| compound | space group | system | method | result | experimental value |
|---|---|---|---|---|---|
| Ba3YInSb4 | Pnma | - | DFT (r2SCAN) | theoretical band gap 0.23 eV | - |
| Hf4PtSi5 | C2/m | - | DFT (r2SCAN) | density 10.72 g/cm³; energy above competing phases 46 meV/atom; states at Fermi level 0.28 per eV per atom | - |
| Th3Ni3Bi4 | P4/nmm | - | DFT (r2SCAN) | formation energy -0.48 eV/atom | - |
| LuFeCuGe2 | I-4m2 | - | DFT (PBEsol) | largest atomic moment 1.73 μB; magnetisation 0.00 T; size of the spin polarisation at Fermi level 0.00 %; lead of parallel spins over the best other order -40 meV per magnetic atom | - |
| Ru2WO7 | P21/c | - | r²SCAN+rVV10 | density 7.63 g/cm³; energy above competing phases 59 meV/atom; cohesive energy 5.79 eV/atom | - |
| NaLiHgO2 | P4/nmm | - | hybrid DFT (HSE06) | theoretical band gap 3.96 eV | - |
| fluorite-type PtAl2(111) surface | Fm-3m | - | PET-MAD | adsorption energy of whole H2O by a learned potential, which relaxed the structures -0.75 eV | - |
| Cs3NaGe2Si2 | Pnma | - | r²SCANh | volume 37.5 Å³/atom | - |
| ScAlP2 | I4_1/amd | - | r²SCAN+rVV10 | formation energy -0.96 eV/atom | - |
| Y2VMnC3 | C2/m | - | DFT (r2SCAN) | largest atomic moment 2.32 μB; magnetisation 0.00 T; size of the spin polarisation at Fermi level 0.00 %; lead of parallel spins over the best other order -112.4 meV per magnetic atom | - |
| LiFeGa2 | Fm-3m | - | DFT (r2SCAN) | shear modulus 44 GPa; Young's modulus 112 GPa | - |
| Ag3NiNbO5 | P2/c | - | r²SCAN+U | theoretical least direct gap 1.57 eV | - |
| CsBO2 | I4/mcm | - | DFT (r2SCAN) | magnetic moment 0.00 μB/atom | - |
| FeGa2Sn | Pccn | - | DFT (r2SCAN) | theoretical band gap 0.29 eV | - |
| BeCN2 | R-3m | - | hybrid DFT (HSE06) | theoretical least direct gap 5.17 eV | - |
| AgSn2Bi3 | R3m | - | r²SCAN+rVV10 | volume 32.2 Å³/atom | - |
| szmikite (MnSO4·H2O) | - | - | r²SCAN+U | formation energy -1.62 eV/atom | formation enthalpy -328.5 kcal/mol for MnSO4(H2O) (single crystal, 298 K, solution calorimetry) |
| Cu2MgZrS4 | I-4 | - | DFT (r2SCAN) | volume 20.6 Å³/atom | - |
| InSbO4 | Pbcn | nonmagnetic calculation | DFT (r2SCAN) | density 6.85 g/cm³; cohesive energy 4.44 eV/atom | InSbO4 (tetragonal, P42/mnm): density 6.89 g/cm³ (calculated from lattice parameters) |
| Co2GeO4 | I-42d | - | hybrid DFT (HSE06) | theoretical least direct gap 3.28 eV; theoretical band gap with spin-orbit coupling 3.12 eV | Co2GeO4 (Fd-3m): band gap 3.16 eV (diffuse reflectance), optical gap 3.16 eV (at an unstated temperature, by diffuse reflectance spectroscopy) |
| Ru2AgP3 | Pm | - | r²SCAN+rVV10 | formation energy -0.48 eV/atom | - |
| HfSiF8 | P-1 | - | r²SCAN+rVV10 | density 4.33 g/cm³; energy above competing phases 39 meV/atom; cohesive energy 5.58 eV/atom | - |
| NiBe3O | P-4m2 | - | DFT (r2SCAN) | bulk modulus 161 GPa | - |
| BeTi2O5 | Cmcm | - | hybrid DFT (HSE06) | volume 10.2 Å³/atom | - |